B3 aluminum phosphide, at a pressure of 6 GPa by GW (G₀W₀@PBE) -> theoretical band gap 2.20 eV; vs measured: AlP (F-43m) at ambient pressure: band gap 2.45 eV (300 K, indirect absorption edge)
NiSc (#221) by DFT-PBEsol -> density of states within about 0.2 eV of the Fermi level 0.642 states/eV per atom, mean Fermi velocity 6.184 10⁵ m/s